Computed values

At the WC level, tetragonal AgCu4 in P4/nmm (remark: doubtful: it includes the strain energy of another functional's geometry) shows a heat of formation of 0.05 eV atom⁻¹.
According to r2SCAN+rVV10, the (010) surface of orthorhombic Ti3Ir2NiInAl2 in Amm2 (12.5 Å slab) has a work function Φ of 4.42 eV.
At the DFT (r2SCAN) level, neutral antisite gallium on the zinc sublattice (Ga_{Zn}) in tetragonal YZnGa2 in P4/mmm (32 atoms per supercell) shows a N(E) within ~0.4 eV of E_F of 0.310 states/eV per atom.
At the r2SCAN+SOC level, rhombohedral Sc3BiC in R-3m shows a theoretical band gap of 0.00 eV.
According to WC, a neutral Br vacancy in a sheet of Bi2O2ClBr (under -2% of biaxial strain in its plane, 24-atom cell) (remark: doubtful: the moment doesn't fit the electron count, so bands are partly filled on this k-mesh) has a M_tot per cell of 0.778 μ_B and a maximum spin magnetic moment on a single atom of 0.019 μ_B.
According to HSE06+D3(BJ), As substituting for S (site 1 of 6) in TaMoS3Te in Pm (1 in 12) has a N(E) within ~0.4 eV of E_F of 0.345 states/eV per atom.
According to DFT (r2SCAN), orthorhombic ordered MgS0.2Se0.8 in Immm has a harmonic mean of the directional hole effective masses of 0.605 m_0.
According to CHGNet 0.3.0 (machine-learned potential), orthorhombic WAlO4 in Cmmm (remark: doubtful: it relaxed to a cell whose proportions differ from the given one's by over 8%) has an average volume per atom of 10.6 A^3/atom. Measurements on WAlO4 (C2/m) find a volume of 9.78 Å³/atom (diffraction).
According to BLYP, a neutral titanium vacancy (V_{Ti}) (14-fold site) in tetragonal Ti3PtO in I4/mcm (40-atom cell, chemical potentials of the pure elements) (remark: doubtful: it includes the strain energy of another functional's geometry) has an E_form of 0.26 eV.
According to DFT-PBEsol, cubic Rh2ZnGe in Fm-3m has an average volume per atom of 13.3 A^3/atom.
According to vdW-DF3-opt2, the (001) surface of tetragonal Zr2O in P4_2/mnm (4.9 Å slab) (remark: doubtful: it includes the strain energy of another functional's geometry) has an E_surf of 1.90 J m⁻².
According to DFT (r2SCAN), the (100) surface of tetragonal SrCa2Pd2 in P4/mbm (3.9 Å slab) has a work function Φ of 2.45 eV.
At the PBEsol+SOC level, a neutral Sc-on-In antisite in ScIrCoIn in F-43m (32-atom cell, from the pure elements) shows an E_form of -0.98 eV.
According to r2SCAN+rVV10, a sheet of 14H-PbI2 in P3m1 (3 layers) has a theoretical band gap of 2.74 eV. In experiments on PbI2 (R-3m), the band gap is 2.8 eV (film, 2 layers, scanning tunnelling spectroscopy).
According to B1WC, vanadium replacing sulfur in rhombohedral GaS in R-3m (7.14% V doping) has a theoretical energy gap between occupied and unoccupied states of 0.970 eV, a M_tot per cell of 1 μ_B and a maximum spin magnetic moment on a single atom of 1.896 μ_B.
At the vdW-DF level, the (11-20) surface of rhombohedral ordered ZnSe0.6Te0.4 in R3m (8.2 Å slab) (remark: doubtful: it includes the strain energy of another functional's geometry) shows an E_surf of 0.34 J m⁻².
According to DFT (r2SCAN), rhombohedral Sc6TeO12 in R-3 has a heat of formation of -3.34 eV atom⁻¹.
According to DFT-PBEsol, WC-type HfS in P-6m2 has a N(E) within ~0.4 eV of E_F of 0.112 states/eV per atom.
According to DFT (r2SCAN), a film with its surfaces parallel to the (100) planes of SrRhZn (thickness ≈ 9 Å, indices referred to the ordered cell, Ru substituted for the outermost Rh) has a net magnetic moment μ of 0.18 μ_B/atom.
According to DFT (r2SCAN), triclinic In4AlGa7P6As6 in P1 has an electron effective mass m* of 0.10 m_0.
At the hybrid DFT (HSE06) level, tetragonal Sc2ZrAlSi in P4/mmm shows a N(E) within ~0.4 eV of E_F of 0.352 states/eV per atom.
At the DFT-PBEsol level, lead replacing antimony (Pb_{Sb}) in tetragonal Ti3Sb in I4/mmm (1-in-9 replacement) shows a substitutional energy of 1.13 eV.
At the DFT (r2SCAN) level, the (11-20) surface of rhombohedral ordered InTe0.5Se0.5 in R-3m (8.5 Å slab) shows a mean nearest-neighbour distance of 2.869 Å, a slab thickness between the outermost nuclei of 6.640 Å and a minimum interatomic distance of 2.739 Å.
According to rVV10, Br substituting for Se (site 6 of 6) in HfZrPtSe6 in P3m1 (1 in 24) has a substitutional energy of 0.27 eV.